Simulation summary

According to DFT (PBEsol), MgCdS2 [P4/mmm] has a ρ of 4.448 g/cm3, a nearest-neighbor distance averaged over all atoms of 2.656 Å, a cell parameter a of 3.756 Å, a lattice parameter c of 5.316 Å and a mean distance d$_{avg}$ of the 6 nearest atoms from the Cd site of 2.656 Å. At the DFT (PBEsol) level, fluorite-type strontium chloride ((001) plane strained biaxially by +1%) shows a ρ of 3.150 g/cm3, a nearest-neighbor distance averaged over all atoms of 3.005 Å, a shortest Sr nearest-neighbour distance of 3.005 Å, a maximum first-shell bond length around strontium of 3.005 Å and a strain perpendicular to the (001) plane of -0.542 %. In the lab, unstrained SrCl2 (fluorite, Fm-3m) shows a density of 3.052 g/cm³ (300 K, X-ray density). According to DFT-LDA, Ge (germanium) has a ρ of 5.439 g/cm3, a nearest-neighbor distance averaged over all atoms of 2.433 Å, a cell parameter a of 5.619 Å and a mean distance d$_{avg}$ of the 4 nearest atoms from the Ge site of 2.433 Å. When it is measured, the density is 5.32 g/cm³ (α) and a = 5.658 Å (diamond, 298 K). At the DFT (PBEsol) level, B2 PdTi shows a ρ of 8.349 g/cm3, a nearest-neighbor distance averaged over all atoms of 2.711 Å, a cell parameter a of 3.131 Å and a mean distance d$_{avg}$ of the 8 nearest atoms from the Ti site of 2.711 Å. Experiment gives it a = 3.18 Å (diffraction). At the r2SCAN meta-GGA level, zinc-blende gallium bismuthide [F-43m] (-1.6% uniaxial deformation along [001]) shows a ρ of 7.254 g/cm3, a nearest-neighbor distance averaged over all atoms of 2.747 Å, a shortest Bi nearest-neighbour distance of 2.747 Å, a maximum first-shell bond length around bismuth of 2.747 Å and a mean transverse strain ε$_{trans}$ of 0.548 %. At the DFT (PBEsol) level, Tl$_2$Te$_5$ [I4/m] shows a ρ of 7.399 g/cm3, a nearest-neighbor distance averaged over all atoms of 2.924 Å, a cell parameter a of 7.965 Å, a lattice parameter c of 7.406 Å and a mean distance d$_{avg}$ of the 4 nearest atoms from the Tl site of 2.908 Å. At the DFT (PBEsol) level, Ga$_4$N$_3$As [P3m1] shows a ρ of 5.976 g/cm3, a nearest-neighbor distance averaged over all atoms of 2.011 Å, a cell parameter a of 3.341 Å, a lattice parameter c of 11.38 Å and an average first-shell bond length around the Ga site of 1.999 Å. According to DFT (PBE), cubic lithium sulfide ((110) plane strained biaxially by +1.2%) has a ρ of 1.616 g/cm3, a nearest-neighbor distance averaged over all atoms of 2.473 Å, a shortest Li nearest-neighbour distance of 2.473 Å, a maximum first-shell bond length around lithium of 2.496 Å and a strain perpendicular to the (110) plane of -0.517 %. In the lab, unstrained Li2S (Fm-3m) shows a density of 1.66 g/cm³ (given as specific gravity).